crystal & symmetry & functional & remark & volume [Å³ per atom] & lab value \\
\hline
cubic Bi1 Rh1 S1 & P213 & DFT (r2SCAN) & - & 19.7 & - \\
hexagonal Al1 Au1 Ti1 & P-6m2 & EAM (force field) & doubtful: it relaxed to a cell whose proportions differ from the given one's by over 8% & 18.0 & - \\
CoNi2Al4 & R-3m & DFT (r2SCAN) & - & 12.8 & - \\
rhombohedral Al2 Ga3 P1 Sb4 & R3m & DFT-PBEsol & - & 27.1 & - \\
monoclinic Mg4 Pd3 Pt5 Zr4 & Cm & SevenNet-l3i5 (machine-learned potential) & - & 18.4 & - \\
orthorhombic Mo3 Re1 Sn4 W4 & Amm2 & SevenNet-l3i5 (machine-learned potential) & - & 19.3 & - \\
orthorhombic Ag1 Cl5 F1 Sn1 Tl1 & Imm2 & PET-MAD-S 1.6 (machine-learned potential) & - & 28.5 & - \\
Sc2SbAsO8 & P-1 & SevenNet-l3i5 (machine-learned potential) & - & 11.5 & - \\
monoclinic Cd2 S1 Se4 Zn3 & C2 & DFT (r2SCAN) & - & 24.3 & - \\
tetragonal Ge1 Si4 & I41/amd & DFT-PBEsol & - & 20.5 & - \\
trigonal Au1 Hf1 Hg1 Li3 & P3m1 & DFT-PBEsol & - & 18.0 & - \\
rock-salt cadmium monoxide & - & DFT (r2SCAN) & - & 13.2 & volume 12.94 Å³/atom (diffraction) \\
Ni3GeTe2 & P63/mmc & DFT (LDA) & - & 17.3 & - \\
Sc4BiSbS2 & C2/c & PET-OMAD-S (machine-learned potential) & - & 21.4 & - \\
tetragonal As3 Cs1 Mg4 & P4/mmm & DFT (r2SCAN) & - & 27.0 & - \\
trigonal Co1 H6 Li1 Na2 & P-3m1 & DFT-PBEsol & - & 10.4 & - \\
Y3AlN4 & Pm-3m & DFT (r2SCAN) & - & 13.5 & - \\
orthorhombic Br2 Ca1 Cl1 K1 & Cmcm & DFT (r2SCAN) & - & 30.7 & - \\
monoclinic Ag3 Ga2 Sr1 & C2/m & DFT (r2SCAN) & - & 21.4 & - \\
orthorhombic Ag3 Ca5 Y1 & Amm2 & PET-OMat-S (machine-learned potential) & - & 30.2 & - \\
CsNaPH & P3m1 & DFT-PBEsol & - & 26.2 & - \\
orthorhombic Au1 Cu2 Pd2 & Cmcm & DFT-PBEsol & - & 13.8 & - \\
Zr4PdAu & P4/mmm & hybrid DFT (HSE06) & - & 20.5 & - \\
orthorhombic ferrous selenate & Pmn21 & DFT-PBEsol & not the ground state & 11.6 & - \\
monoclinic Bi3 Cu1 O6 & P2/m & r²SCAN+D4 & - & 14.4 & - \\
La4PAs3 & Cmmm & DFT-PBEsol & - & 28.0 & - \\
FeSi2 & P4/mmm & DFT (r2SCAN) & - & 12.2 & volume 12.88 Å³/atom (diffraction) \\
tetragonal Ni5 Pd1 Ti2 & I4/mmm & EAM (force field) & - & 13.1 & - \\
monoclinic Ga2 La2 Zn3 & C2/m & DFT (r2SCAN) & - & 21.5 & - \\
monoclinic Ca2 O12 Pd2 Se1 Te1 & C2 & r²SCAN+D3(BJ)-ATM & - & 12.4 & - \\
ZrSiGe & Pm & mBEEF & - & 17.1 & - \\
tetragonal Mo1 O12 Ru1 Sr4 Ti2 & I4/mmm & SevenNet-0 (machine-learned potential) & - & 12.7 & - \\